Simulation summary

| Crystal | Symmetry | Case | experiment | Theory | Remark | Result |
|---|---|---|---|---|---|---|
| Sr6Pt2Au | P-31m | (11-20) surface, 14.8 Å film | - | r2SCAN | - | average nearest-neighbor distance 2.984 Å; separation of the film's two opposite outermost atomic planes 13.55 Å; min. internuclear distance 2.903 Å |
| monoclinic NbCuTe<sub>2</sub> | P2<sub>1</sub>/m | (010) surface plane, 5.7-Å-thick slab | - | HSE06 | - | ionization potential (IP) 4.94 eV |
| LiCaMgSiN3 | C2/m | C substituting for N (4-fold site), 1 in 12 | LiCaMgSiN3 (C2/m): band gap 4.6 eV (powder, doped, UV/vis reflectance edge) | r²SCANh | - | calculated largest E<sub>g</sub> near the Fermi energy 2.169 eV; calculated E<sub>LUMO</sub> − E<sub>HOMO</sub> 1.570 eV; net spin magnetic moment per cell 1 Bohr magnetons; maximum local spin moment 0.390 Bohr magnetons |
| SrSnO3 | Imma | S substituting for O (3-fold site), 4.17% S | undoped SrSnO3 (Pnma): band gap 3.88 eV (powder, optical absorption edge) | TPSS | - | calculated largest E<sub>g</sub> near the Fermi energy 1.791 eV; calculated E<sub>LUMO</sub> − E<sub>HOMO</sub> 1.791 eV |
| SnSiGeSe6 | C2 | - | - | PBEsol+D3(BJ) | doubtful: it includes the strain energy of another functional's geometry | energy relative to the composition-weighted average of SnGe<sub>2</sub>Se<sub>6</sub> and SnSi<sub>2</sub>Se<sub>6</sub> in their C2/c forms -1.682 meV per atom |
| WMoSi2 | P4mm | (110) surface, 8.9 Å film | - | HSEsol | doubtful: it includes the strain energy of another functional's geometry | surface energy 2.64 J m⁻² |
| ZrTiSn | I4/mmm | (100) surface, 4.0 Å film | - | HSE06 | doubtful | net magnetic moment μ 0.49 μ_B/atom |
| tetragonal SrNbIr<sub>2</sub>Al | I-4m2 | neutral native Nb interstitial, 25 atoms/cell | - | r2SCAN | - | max. displacement of host atoms 2.629 Å |
| trigonal Ag<sub>2</sub>HPO<sub>4</sub> | P3<sub>1</sub>12 | - | - | WC | doubtful: it includes the strain energy of another functional's geometry | E<sub>form</sub> -1.21 eV per atom |
| orthorhombic CdZnO<sub>2</sub> | Pna2<sub>1</sub> | (100) surface plane, 14.7-Å-thick slab | - | HSE06 | - | electron affinity 4.59 eV |
| Lu4Co2Sn5 | C2/m | - | - | HSE06 | - | calculated band gap 0.00 eV |
| 2H-NbSe<sub>2</sub> | P6<sub>3</sub>/mmc | neutral Se monovacancy, 24 atoms/cell | - | r²SCAN+D3(BJ) | - | average DOS within approximately ±0.4 eV of the Fermi level 0.507 states/eV per atom |
| rhombohedral Sc<sub>4</sub>AgZn<sub>2</sub>Al | R-3m | neutral Al monovacancy, 32 atoms/cell | - | r2SCAN | - | average DOS within approximately ±0.4 eV of the Fermi level 0.780 states/eV per atom |
| monoclinic Ba<sub>5</sub>SrO<sub>6</sub> | C2/m | - | - | r2SCAN | doubtful | electron effective mass 0.51 m0 |
| Mg3RhAl3Si2 | P-62m | (10-10) surface, 17.4 Å film | - | LDA | doubtful: it includes the strain energy of another functional's geometry | surface energy 1.11 J m⁻² |
| monoclinic Sc<sub>3</sub>TaNb<sub>2</sub>C<sub>6</sub> | C2/m | - | - | PBEsol | - | average DOS within approximately ±0.4 eV of the Fermi level 0.168 states/eV per atom; isotropic shear modulus μ (Hill approximation) 176.0 GPa; Young's modulus (Voigt–Reuss–Hill average) 424.9 GPa; Voigt-Reuss-Hill Poisson ratio ν<sub>VRH</sub> 0.207; longitudinal sound velocity v<sub>l</sub> (polycrystalline) 8.294 km/s; polycrystalline shear wave velocity 5.040 km/s |
| rhombohedral GeSe | R-3m | 2D form, 1 ML | - | WC | - | hole effective mass m<sub>h</sub>* harmonically averaged over directions 1.708 m0 |
| wolframite-type MgWO<sub>4</sub> | - | Sc-on-Mg substitution, 1 out of 4 | - | PBEsol | - | energy of substitution -0.99 eV |
| Ru3Co3Ni2Al4 | P2/m | (100) surface, 6.1 Å film | - | HSE06 | - | net magnetic moment μ 0.51 μ_B/atom |
| rhombohedral V<sub>2</sub>IrC | R3m | (11-20) surface plane, 8.5-Å-thick slab | - | EV93 | - | average DOS within approximately ±0.2 eV of the Fermi level 0.844 states/eV per atom |
| rhombohedral LiSr<sub>3</sub>TaO<sub>6</sub> | R-3c | Mg-on-Li substitution, 1 out of 4 | - | HSE06 | - | calculated largest E<sub>g</sub> near the Fermi energy 5.282 eV; calculated E<sub>LUMO</sub> − E<sub>HOMO</sub> 0.000 eV |
| monoclinic Sc<sub>4</sub>BBrCl<sub>4</sub> | C2/m | neutral native B interstitial, 30 atoms/cell | - | r2SCAN | - | max. displacement of host atoms 0.600 Å |
| monoclinic Ge<sub>2</sub>N<sub>2</sub>O | Cm | Rh-on-Ge substitution, 1 out of 12 | - | HSE06 | doubtful: it includes the strain energy of another functional's geometry | energy of substitution 4.59 eV |
| orthorhombic C<sub>3</sub>N | Cmmm | neutral C monovacancy (site 1 of 2), 32 atoms/cell | - | rev-vdW-DF2 | doubtful: the moment doesn't fit the electron count, so bands are partly filled on this k-mesh | calculated E<sub>LUMO</sub> − E<sub>HOMO</sub> 0.000 eV |